compound, space group, system, measured, theory, remark, cell volume per atom [Å³ per atom]
ZrCoNi4, F-43m, at 2.5 GPa, -, DFT-PBEsol, -, 12.0
Ga3InNSb3, P3m1, -, -, DFT (LDA), -, 24.9
CMoNZr2, C2, -, -, DFT-r2SCAN, -, 13.6
La4Sn3PbO4, I4mm, -, -, BEEF-vdW, -, 24.3
AuH2Li, R-3m, -2% axial strain in the [11-20] direction, -, PBEsol+D3, -, 9.4
SrZn2GaSi, I4mm, -, -, r2SCAN+D4, -, 19.2
BaGe2RhSn, I4mm, -, -, DFT-r2SCAN, -, 23.0
epsilon-titanium monoxide, -, -, TiO (Fm-3m): volume 9.11 Å³/atom (diffraction), DFT-r2SCAN, -, 10.3
NiScYZn, F-43m, -, -, DFT-PBEsol, -, 18.4
Ag4AlZn2, Cmmm, -, -, DFT-r2SCAN, -, 16.9
PPdRu, F-43m, -, -, SCAN, -, 14.2
BIn3P4, P-4m2, -, -, DFT-PBEsol, -, 21.4
NiAs-type titanium arsenide, P63/mmc, at 6 gigapascals, -, DFT-HSE06, -, 16.6
GaInTe3, Cmc21, -, -, PBEsol+D3(BJ), -, 29.4
La3S3Sc2Se3Y, Cm, -, -, DFT-r2SCAN, -, 23.4
AlB2-type yttrium disilicide, -, -, volume 17.53 Å³/atom (diffraction), DFT-HSE06, -, 18.9
Ge4Pb3Si, Pmm2, -, -, DFT-PBEsol, -, 28.6
AuGa5, P-62m, -, -, HISS+SOC, doubtful: it relaxed to a cell whose proportions differ from the given one's by over 8%, 17.9
F2K3Rb3Te2, Fmmm, -, -, DFT-r2SCAN, -, 31.5
AgF6NaPt, P312, -, -, r2SCAN-L, -, 14.8
CdCuGaSe3, Cm, -, -, DFT (LDA), -, 23.1
CuPt3Ti4, Pmmm, -, -, DFT-PBEsol, -, 14.6
HfZr2Cu, P4/mmm, -, -, HISS, -, 20.4
Mg2PdPt, Cmmm, -, -, r2SCAN+SOC, -, 15.5
O10SbTaV2, Amm2, -, -, PBEsol+U, -, 15.3
Sc2ZrZnN, P4/mmm, -, -, PET-OMat-S (machine-learned potential), -, 17.2
ordered AuBr1.5Cl0.5, Pm, at 8 gigapascals, -, BEEF-vdW, -, 22.5
Au2Nb2V, Fmmm, -, -, DFT-r2SCAN, -, 16.8
C2SiTi, P-4m2, at 4.5 gigapascals, -, PET-OMat-S (machine-learned potential), -, 11.7
hcp iron, P63/mmc, -, "Fe (Im-3m): volume 11.78 Å³/atom (298 K, diffraction)", DFT-PBEsol, -, 9.8
AuZn2Zr, P4/mmm, -, -, OFR2, -, 16.9
L12 Pd3Ti, -, biaxially strained by +2% in the (001) plane, unstrained Pd3Ti (Pm-3m): volume 13.94 Å³/atom (diffraction), DFT-r2SCAN, -, 15.0